hybrid DFT (HSE06) predicts that ErHS [P4/nmm] (remark: 4f levels left out) has a calculated minimum direct band gap of 0.94 eV.

DFT (r2SCAN) predicts that Sn₂Ni₂UTh [P-4m2] has a largest atomic magnetic moment of 1.94 μ_B, a saturation magnetic polarisation Js of 0.00 T and an energy advantage of parallel spin alignment over the best alternative arrangement of -5 meV per magnetic atom.

vdW-DF3-opt2 predicts that ZrNI (zirconium nitride iodide) [R-3m] has an interlayer sliding barrier of 1.07 meV/Å² and an energy barrier for interlayer sliding at the more resistant gap if two exist of 1.07 meV/Å².

DFT (LDA) gives AlScTeO₆ [P312] a cell volume per atom of 10.5 A^3/atom.

DFT (r2SCAN) predicts that delafossite-type CuNdO₂ (remark: 4f moments left out) has a net magnetic moment μ of 0.00 μB per atom.

r²SCAN+rVV10 gives a neutral Br vacancy in SnZrBr₆ [P312] (Br-rich growth conditions) a defect formation enthalpy ΔHf of 2.74 eV.

DFT (r2SCAN) gives the (110) face of Ru₂PaCa [Fm-3m] a surface energy σ of 0.98 J/m².

DFT (r2SCAN) predicts that Tl₅Pt₃Cs₂ [R-3m] (spin polarization neglected) has a heat of formation of -0.24 eV per atom.

r²SCAN+rVV10 predicts that V₂CS₂ [P-3m1] has a ρ_calc of 4.36 g/cc, a signed distance to the hull of all other phases (positive above) of 184 meV per atom, a cohesive energy Ec of 5.63 eV per atom and a DOS(EF) of 0.31 per eV per atom.

r²SCAN, against HSE06's band edges predicts that interstitial H in Cu2ZnI4 [I-4] has a donor energy level below the bottom of the conduction band of 2.27 eV, a Hi acceptor level above the VBM of 1.33 eV and a deepest defect level measured from the nearest band edge of 1.33 eV.

DFT (r2SCAN) gives Li₅AlO₄ (pentalithium aluminate) [Ccc2] a cell volume per atom of 9.2 A^3/atom. In the lab, Li5AlO4 (Pmmn) shows a volume of 9.36 Å³/atom (diffraction).

DFT (r2SCAN) gives a neutral O vacancy in CaSnB₂O₆ [R-3] (O-rich growth conditions) a defect formation enthalpy ΔHf of 5.52 eV.

DFT (r2SCAN) predicts that Ni₂NdGe₂ [I4/mmm] has a cell volume per atom of 16.7 A^3/atom.

VASP (PBE) gives Al₁₈Ga₁₈N₃₆ containing carbon as an impurity a trap energy measured from the top of the valence band of 0.6845 eV, a hole-capture barrier energy of 0.102 eV and a rate coefficient for radiative electron capture of 1.09 10⁻¹³ cm³/s.

HSE06+D3 gives ZrNF (zirconium nitride fluoride) [Pmmn] a heat of formation of -2.64 eV per atom.

DFT-PBE predicts that a surface of H₃C–Si–O–Si(NH)–F dimers (strain ε = +0.5%) has a combined strain and steric hindrance energy of 0.77 eV per dimer and an ionisation energy I of 4.79 eV.

DFT (r2SCAN) gives the (001) face of Pd₂Sr₃As₂ [Immm] a surface energy σ of 0.42 J/m².

DD-r²SCANH gives ScCaO₂Cl [C2/m] a difference between the lowest direct and fundamental band gaps (E_dir − Eg) in DD-r2SCANH of 0.00 eV.

DFT (r2SCAN) predicts that Cu₃Mn₄As₄ [P-42m] has a cell volume per atom of 15.8 A^3/atom.

a hybrid's calculation of manganese's light (HSE06 ΔSCF on r²SCAN+U's structure, scaled to measurement) predicts that Mg₃I₅Cl [P31m] (ion: Mn2+) has a photon energy of Mn(II) emission of 1.93 eV.

r²SCAN+rVV10 predicts that Ta₂Se₃ [P-6m2] (spin polarization neglected) has a ρ_calc of 9.37 g/cc, a cohesive energy Ec of 5.83 eV per atom and a DOS(EF) of 0.196 per eV per atom. As measured, Ta2Se3 (Mo2S3 type, P21/m) has a density of 10.04 g/cm³ (X-ray density, X-ray diffraction).

G0W0@r²SCAN predicts that InF₃ (indium fluoride) [R-3c] has a calculated Eg^G₀W₀ of 8.50 eV. Experiment gives it a band gap of 8.2 eV.

RPBE predicts that the (210) surface of ThCoSn [Pnma] has a DFT-RPBE adsorption energy E_ads of H of -0.48 eV, a DFT-RPBE adsorption energy E_ads of O of -2.04 eV and a difference in energy of adsorption (H minus O) at the GGA-RPBE level of 1.56 eV.

DFT-PBE predicts that the (112) surface of ScZr3 [I4/mmm] has a WF of 4.08 eV.

DFT (r2SCAN) predicts that the (100) surface of PtGa4 [P4/mmm] has a surface energy σ of 0.75 J/m².

Our DFT code (PBEsol) predicts that Si with 1 Si atom(s) removed and 4 O atom(s) added (configuration 424726) has an E_rel (start = 0) of -0.75 eV.

DFT (r2SCAN) gives PrP₅ (praseodymium pentaphosphide) [P2₁/m] a heat of formation of -0.66 eV per atom.

DFT (r2SCAN) predicts that TaMgAsS [P6₃mc] (spin polarization neglected) has a ρ_calc of 7.43 g/cc and a cohesive energy Ec of 4.74 eV per atom.

DFT (r2SCAN) predicts that W₂VB₄ [P4₂/mmc] has a net magnetic moment μ of 0.00 μB per atom.

DFT (r2SCAN) gives EuF₂ (europium(II) fluoride) [Fm-3m] a ρ_calc of 6.44 g/cc, a signed distance to the hull of all other phases (positive above) of -79 meV per atom and a cohesive energy Ec of 5.40 eV per atom. In the lab, EuF2 (Fm-3m) shows a density of 6.5 g/cm³ (cubic).

RPBE predicts that the (0001) face of CuEuP [P6₃/mmc] has a DFT-RPBE adsorption energy E_ads of C of 3.53 eV.

DFT (LDA) predicts that Ru₂PrP₂ [I4/mmm] has a cell volume per atom of 15.9 A^3/atom.